Computed values

HfO2 (Pa-3, cubic) by r²SCAN → shear modulus 112 GPa, Young's modulus 294 GPa [experimental value: HfO2 (P21/c): shear modulus 109.2 GPa (powder, sonic resonance at room temperature); HfO2 (monoclinic, P21/c): Young's modulus 240 GPa (298 K)]
CrAl2MnN4 (I-4, tetragonal) by r²SCAN → volume 11.0 Å³/atom
VCu2KO4 (Pmn2_1, orthorhombic) by HSE → calculated band gap 3.17 eV
ErBO3 (R-3c, rhombohedral) by r²SCAN → bulk modulus 159 GPa
TaMgN2 (R-3m, rhombohedral) by r²SCAN → least plasma energy over polarisations 2.85 eV, ratio of the second-greatest to the greatest of the three principal plasma energies 1, share of sunlight that a flat surface absorbs 46 %, transmittance of daylight through a film 200 nm thick 36 %, plasmonic quality −ε1/ε2 at 555 nm 0.00, reflectance at 555 nm 17 %
SnCdK2Te4 (I-42m, tetragonal) by r2SCAN+rVV10 → density 5.01 g/cm³, energy above competing phases -27 meV/atom, cohesive energy 2.85 eV/atom
Ga3Mo2S7 (P-6), temperature: 300 by Boltzmann equation in r2SCAN+rVV10 → mean lattice thermal conductivity in r2SCAN with dispersion forces at 300 K 32.9 W/(m K), lattice thermal conductivity in its worst direction at 300 K by the Boltzmann equation in r2SCAN 1.38 W/(m K), ratio of the best direction's lattice thermal conductivity to the worst's at 300 K by the Boltzmann equation in r2SCAN 35.15, mean width of the phonons, as a share of their frequency, at 300 K by the Boltzmann equation in r2SCAN 0.40 %, share of the lattice thermal conductivity that is tunnelling between modes at 300 K by the Boltzmann equation in r2SCAN 2.00 %
ZnCuYAs2 (P3m1, trigonal) by HSE → calculated band gap 0.46 eV
RhAsTe (P213), (110) surface by r²SCAN → surface energy 1.18 J/m2
SrBaSbI (R3m, rhombohedral) by r²SCAN → magnetic moment 0.00 μB/atom
ScIr2In (Fm-3m), (331) surface by r²SCAN → surface energy 1.95 J/m2
Co2Fe19Ta19Zr2Sr8Sb21S8 (Imm2, orthorhombic) by r²SCAN → density 9.04 g/cm³, energy above competing phases 36 meV/atom, cohesive energy 5.11 eV/atom
AuSr2O3 (Cmcm, orthorhombic) by r2SCAN with independent particles and HSE06's gap, at 589 nm → birefringence at 589 nm, if that lies below the direct gap 0.230, refractive index at 589 nm, if that lies below the direct gap 2.41
MoP (P-6m2) by r²SCAN → shear modulus 146 GPa, Young's modulus 362 GPa
In3PdRh2Ge4 (I4/mmm, tetragonal) by r²SCAN → formation energy -0.36 eV/atom
NiBaO3 (Pnma, orthorhombic), temperature: 300 by r²SCAN → lattice thermal conductivity along c at 300 K by the Boltzmann equation in r2SCAN 3.14 W/(m K)